A (100)-oriented film of Ni<sub>2</sub>AgSn (t<sub>film</sub> ≈ 9 Å, surface ∥ parent {0001}_hex) was studied in HSE, where its calculated band-gap energy equals 0.0 eV.

ZrVN<sub>2</sub> [#156] was studied in MS0, where its density of states within about 0.4 eV of the Fermi energy equals 0.546 states/eV per atom.

Within HSE12s, Ag<sub>3</sub>Cu<sub>4</sub> [#139] is found to have a calculated band-gap energy of 0.0 eV.

CrGeO<sub>4</sub> [#109] was studied in HSE (remark: doubtful), where its calculated band-gap energy equals 1.1 eV.

Within GGA-PBEsol, the (100) surface of InPS2Se2 [C2] (5.9 Å film) is found to have an electron affinity (EA) of 4.6 eV.

The neutral point defect Vac<sub>Fe</sub> in CsFe<sub>2</sub>S<sub>3</sub> [#12] (24-atom supercell) was studied in HSE, where its calculated widest DOS gap near the Fermi level E<sub>F</sub> equals 1.165 eV, its calculated gap between the highest occupied and lowest unoccupied levels equals 0.699 eV, its net spin magnetisation per cell equals 2 μB and its maximum site-projected spin moment equals 3.358 μB.

The point defect Ni<sub>Ru</sub> in Hf<sub>2</sub>MoRu [#123] (1 out of 8) was studied in GGA-PBEsol, where its density of states within about 0.4 eV of the Fermi energy equals 0.853 states/eV per atom.

SrCuTaS<sub>4</sub> [#11] was studied in r²SCAN (remark: doubtful), where its electron effective mass equals 1.59 m_e.

Within MACE-MPA-0 (machine-learned potential), the point defect S<sub>Sb</sub> in Ga<sub>5</sub>AlAs<sub>5</sub>Sb [#8] (1 out of 4) is found to have a substitution energy E<sub>sub</sub> of -0.7 eV.

Within MACE-MPA-0 (machine-learned potential), In<sub>4</sub>Bi<sub>3</sub>Sb [#215] is found to have a ΔH<sub>mix</sub> relative to InSb (F-43m) and InBi (F-43m) of 3.314 meV/atom.

Within rMS-RPBEl, the point defect Pb<sub>Ga</sub> (site 2 of 2) in GaAlB<sub>2</sub>N<sub>4</sub> [#156] (25% Pb substitution) (remark: doubtful) is found to have a net spin magnetisation per cell of 0.412 μB and a maximum site-projected spin moment of 0.115 μB.

The neutral point defect Vac<sub>O</sub> (site 1 of 3) in Mg<sub>2</sub>CdO<sub>3</sub> [#9] (36-atom cell, μ<sub>i</sub> = μ<sub>i</sub>(pure element)) was studied in r²SCAN, where its defect formation enthalpy ΔH<sub>f</sub> equals 4.0 eV.

Within r²SCAN, a (010)-oriented Hf<sub>2</sub>Se<sub>3</sub> surface [#11] (7.3-Å-thick slab) is found to have a surface energy σ of 0.8 J/m2.

Within mBEEF, B<sub>4</sub>PAsBi<sub>2</sub> [#160] is found to have a calculated band-gap energy of 0.4 eV.

a (110)-oriented Ga<sub>3</sub>PAs<sub>2</sub> surface [#20] (15.9-Å-thick slab) was studied in SCAN+rVV10, where its valence band maximum below the vacuum level equals 5.1 eV.

Within OFR2, U<sub>2</sub>Pd<sub>2</sub>In [#127] is found to have a density of states within about 0.2 eV of the Fermi energy of 1.656 states/eV per atom, a spin polarization ratio near the Fermi energy of 52.00 % and a maximum site-projected spin moment of 2.097 μB. When it is measured, the ordered moment is 1.6 μB (for U, 10 K, neutron diffraction).